DFT results

r²SCAN gives the (001) monoclinic NaSb surface (P21/c, monoclinic) (5.5 Å thick) a valence band maximum below the vacuum level of 3.7 eV.
GGA-PBEsol gives a substitutional Bi impurity at the Pt site in orthorhombic PtPdSTe (Pmm2, orthorhombic) (with 25% bismuth) (remark: doubtful: the average over energy may be far from the value at the Fermi level itself, and can even change the other way) an electronic density of states near the Fermi level (within about 0.4 eV) of 0.260 states/eV per atom.
HSE06@PBE gives monoclinic HZO (HfZrO4) (P21/m, monoclinic) a calculated Eg of 6.2 eV.
MACE-MPA-0+D3(BJ) (machine-learned potential) predicts that a neutral Zn vacancy (site 4 of 4) in rhombohedral Zn4MgO5 (R3m, rhombohedral) (30-atom supercell, elemental reference states) has a formation enthalpy of 5.1 eV.
DFT-LDA predicts that a neutral Mo vacancy (site 3 of 3) in WMo3S3Te5 (Cm) (24-atom cell, from the pure elements) (remark: doubtful: it includes the strain energy of another functional's geometry) has a formation enthalpy of 4.6 eV.
vdW-DF-C09 gives cubic Zn2NaKF6 (Fm-3m, cubic) an atomic volume of 13 Å³ per atom.
r²SCAN+SOC gives the (001) surface of ThRu2B2 (Fddd) (10.0 Å film) (remark: doubtful: it includes the strain energy of another functional's geometry) a surface energy σ of 2.3 J/m2.
GGA-PBE gives the (101) tetragonal Cu2Ca3O4Cl2 surface (I4/mmm, tetragonal) (3.8 Å thick) an average nearest-neighbor distance ⟨dNN⟩ of 2.194 angstrom, a geometric slab thickness excluding atomic radii of 3.584 angstrom and a smallest interatomic separation of 1.926 angstrom.
GGA-PBEsol predicts that AlGe10Si (P1) (middle pair) has an a-axis length of 7.973 angstrom, a b-axis length of 7.994 angstrom, a unit-cell parameter c of 10.70 angstrom and a minimum Al–Al separation of 3.957 angstrom.
DFT-LDA predicts that the (001) tetragonal tungsten disilicide surface (15.6 Å thick) has an electronic density of states near the Fermi level (within about 0.2 eV) of 0.378 states/eV per atom.
rev-vdW-DF2 gives a sheet of monoclinic Mo2SeTe3 (P21/m, monoclinic) (number of layers: 1) (remark: doubtful) an electron affinity (EA) of 4.2 eV.
PBE+D3(BJ) predicts that 1T-titanium diselenide (-3.6% biaxial strain in the (0001) plane) has an a-axis length of 3.357 angstrom and a unit-cell parameter c of 5.999 angstrom. Measurements on unstrained TiSe2 (P-3m1) find a = 3.536, c = 6.021 Å (powder X-ray diffraction).
GGA-PBE predicts that orthorhombic W3TaSi8 (Fmmm, orthorhombic) has an a-axis length of 6.479 angstrom, a b-axis length of 6.487 angstrom and a unit-cell parameter c of 15.90 angstrom.
DFT-LDA predicts that the (100) orthorhombic TiZrN surface (Pmn21, orthorhombic) (7.8 Å thick) has an electronic density of states near the Fermi level (within about 0.2 eV) of 0.836 states/eV per atom.
GGA-PBEsol gives monoclinic Sn2GeSi21 (Cm, monoclinic) an atomic volume of 21 Å³ per atom.
DFT-LDA gives a sheet of trigonal palladium thiophosphate (Pd3P2S8) (P-3m1, trigonal) (number of layers: 1) a calculated smallest valence-to-conduction band gap at the same k-point of 1.802 eV.